Simulation summary

At the r2SCAN level, beta-germanium(IV) nitride [P6₃/m] shows a static dielectric constant of 9.3. When Ge3N4 (phase not stated) is measured, the static permittivity is 6.5 (film). At the r2SCAN+U and PBEsol+U level, CuFe2InSe4 [I-42m] shows a static dielectric constant of 12.2. At the r2SCAN level, Bi4O7 [P-1] shows a static dielectric constant of 35.5. At the r2SCAN level, Sn₂Pt₂NbY [Pmn2₁] shows a static dielectric constant of 22.3. At the r2SCAN and r2SCAN+rVV10 level, Cs₃Bi (caesium bismuthide) [Fm3̄m] shows a static dielectric constant of 16.2. According to r2SCAN, Li₂PbO₃ (lithium metaplumbate) [C2/c] has a static dielectric constant of 27.6. According to r2SCAN, orthorhombic potassium sulphate has a static dielectric constant of 6.2. As measured, it has a static permittivity of 6.4 (295 K, dielectric measurement at 2 MHz). According to r2SCAN+U and HSE06, Cu₈Fe₂O₂₁P₄ [C2] has a static dielectric constant of 11.6.